First-principles data

Measurements on unstrained AlLiO2 (P41212) find a volume of 10.52 Å³/atom (diffraction).
Q: What does rigid-ion Morse (force field) give for layered α-AlLiO2 (+0.75% equibiaxial strain in (0001))?
A: The volume is 8 Å³ per atom.

Q: What does PET-MAD-S 1.6 (machine-learned potential) give for 1T-PdTe2 (at a pressure of 8 GPa)?
A: The lowest optical phonon at the zone centre (negative if imaginary) is 84.53 cm⁻¹.

In experiments on Ti (P63/mmc), the shear modulus is 44 GPa (hexagonal), the Young's modulus is 117 GPa (hcp), the C11 is 160 GPa (α (hcp), single crystal, 298 K), the C12 is 92 GPa (hcp, single crystal, 298 K), the C13 is 66 GPa (experimental value quoted from Landolt-Börnstein) and the C33 is 181 GPa (hcp alpha, single crystal, ultrasonic).
Q: What does PET-OMat-S (machine-learned potential) give for hexagonal close-packed Ti?
A: The shear modulus (Hill average) is 58.53 GPa, the Young's modulus (Hill average) is 148.7 GPa, the elastic constant C11 is 194.2 GPa, the elastic constant C12 is 45.81 GPa, the elastic constant C13 is 73.69 GPa and the elastic constant C33 is 200.5 GPa.

Task: estimate the DFT (PBEsol) result for monoclinic Au4Co4YLaAs4 (Pm, No. 6).
Answer: net magnetic moment 0.1 μB per atom

Task: estimate the hybrid DFT (HSE06) result for In2S2Se (P-3m1).
Answer: theoretical band gap 0.0 eV

Task: estimate the PET-MAD-S 1.6 (machine-learned potential) result for trigonal Sn2CGe (P3m1, No. 156) (remark: doubtful: it includes the strain energy of another functional's geometry).
Answer: formation energy 0.7 eV per atom

Task: estimate the DFT (r2SCAN) result for L12 CrPt3 (Pm-3m).
Answer: lowest optical phonon at the zone centre (negative if imaginary) 119.2 cm⁻¹

Q: What does DFT (PBEsol) give for tetragonal BAlP2 (P-4m2, No. 115)?
A: The lowest optical phonon at the zone centre (negative if imaginary) is 178.4 cm⁻¹.

Task: estimate the DFT (PBEsol) result for InBi (P4/mmm).
Answer: density of states within about 0.2 eV of the Fermi level 0.530 states/eV per atom and mean Fermi velocity 9.794 10⁵ m/s

Q: What does DFT (PBE) give for Ga (Cmce) (+3.6% biaxial strain in the (100) plane)?
A: The lowest optical phonon at the zone centre (negative if imaginary) is 73.26 cm⁻¹.

Q: What does DFT (PBEsol) give for rhombohedral ordered W0.8Mo0.2 (R-3m, No. 166) (+2% equibiaxial strain in (0001))?
A: The lowest optical phonon at the zone centre (negative if imaginary) is 158.1 cm⁻¹.

Q: What does DFT (PBE) give for tetragonal PbZrSr2O6 (P4mm, No. 99) (with the lattice vectors of Sr2ZrTiO6)?
A: The mean distance to the nearest neighbour is 2.143 Å and the mean distance from the Pb site to its 6 nearest neighbours is 2.067 Å.

Task: estimate the DFT (r2SCAN) result for ScInN2 (P4/nmm).
Answer: mean electron effective mass 0.36 electron masses

Task: estimate the PET-OMat-S (machine-learned potential) result for tetragonal HfBa2O4 (I4/mmm, No. 139).
Answer: volume 17 Å³ per atom

Q: What does DFT (PBE) give for orthorhombic Mo2Ta3C5 (Immm, No. 71) (+1% equibiaxial strain in (100))?
A: The density of states within about 0.2 eV of the Fermi level is 0.455 states/eV per atom, the energy relative to the unstrained cell is 4.453 meV/atom and the mean in-plane stress, positive in tension is 6.432 GPa.

Task: estimate the DFT (PBE) result for trigonal ordered Al0.5Ga0.5N (P3m1, No. 156).
Answer: elastic Debye temperature 727.1 K